First-principles data

Crystal & Symmetry & Case & Method & Remark & Result & experiment \\
\hline
LaPtSb & P-6m2, No. 187 & - & r²SCAN & - & average DOS within approximately ±0.2 eV of the Fermi level 0.370 states/eV per atom; ⟨vF⟩ 3.637 10⁵ m/s; arithmetic mean of the Voigt and Reuss shear moduli 30.79 GPa; E_VRH 83.43 GPa; C11 170.6 GPa; C12 130.9 GPa & - \\
GaAl₃As₃Sb & Pmm2, No. 25 & - & GGA-PBEsol & - & unit-cell parameter a 4.104 angstrom; lattice constant b 4.106 angstrom; length of lattice vector c 11.58 angstrom; density 4.231 g/cm^3; mean nearest-neighbour distance 2.494 angstrom & - \\
CdMg₃S₄ & P3m1, No. 156 & - & SevenNet-0 (machine-learned potential) & - & mean atomic volume 23.9 Å³ per atom & - \\
MgHfO₃ & R-3, No. 148 & - & MACE-MPA-0 (machine-learned potential) & - & mean atomic volume 11.8 Å³ per atom & - \\
Cr₄GaInC₂ & P-6m2, No. 187 & on the lattice of Cr4GaAlC2 & GGA-PBEsol & - & mean nearest-neighbour distance 2.108 angstrom; average In-site bond length (12 nearest neighbors) 2.786 angstrom & - \\
CaSO₄ & F-43m, No. 216 & - & GGA-PBE & - & density 1.456 g/cm^3; mean nearest-neighbour distance 1.608 angstrom; unit-cell parameter a 8.532 angstrom; average Ca-site bond length (4 nearest neighbors) 2.207 angstrom & CaSO4 (anhydrite, Cmcm): density = 3 g/cm³ \\
Hf₂Ti₃N₅ & I4/mmm, No. 139 & - & LDA & - & average DOS within approximately ±0.2 eV of the Fermi level 0.387 states/eV per atom & - \\
LiNbO₃ & C2/m, No. 12 & -1.6% uniaxial strain along [010] & LDA & - & E(ε) − E(0) 1.501 meV atom⁻¹; uniaxial stress (tension positive) -2.584 GPa & - \\
CsRb & P4/mmm, No. 123 & -2.4% biaxial strain in the (001) plane & GGA-PBE & doubtful & unit-cell parameter a 5.531 angstrom; length of lattice vector c 6.777 angstrom; mean nearest-neighbour distance 5.175 angstrom; shortest Cs–X distance (X in the first shell) 5.175 angstrom; d_max from Cs to its first coordination shell 5.531 angstrom & - \\
Zr₂InC MAX phase & - & - & rSCAN & - & average DOS within approximately ±0.2 eV of the Fermi level 0.271 states/eV per atom & - \\
InGa₃O₆ & R32, No. 155 & - & LDA & doubtful: it includes the strain energy of another functional's geometry & formation energy from the elements -2.11 eV/atom & - \\
FeBi & Cmcm & - & LDA & not the ground state; doubtful: the average over energy may be far from the value at the Fermi level itself, and can even change the other way & average DOS within approximately ±0.4 eV of the Fermi level 1.403 states/eV per atom & - \\
Sr₂TiNbO₆ & P4/mmm, No. 123 & -3% biaxial strain in the (001) plane, other dimensions held & PET-OMat-S (machine-learned potential) & - & E(ε) − E(0) 33.47 meV atom⁻¹; mean in-plane normal stress in the tension-positive convention -15.03 GPa & - \\
C54 TiSi2 & Fddd & -1.2% biaxial strain in the (001) plane & PET-OMAD-S (machine-learned potential) & - & mean atomic volume 13.5 Å³ per atom & unstrained TiSi2 (Fddd): volume = 14.14 Å³/atom (diffraction) \\
GaAlN₂ & R-3m, No. 166 & at 12 GPa & GGA-PBE & - & mean atomic volume 8.7 Å³ per atom & - \\
NbTi₃O₈ & C2/m, No. 12 & -2.4% biaxial strain in the (001) plane & GGA-PBE & - & d_max from Nb to its first coordination shell 2.019 angstrom; strain perpendicular to the (001) plane 2.842 % & - \\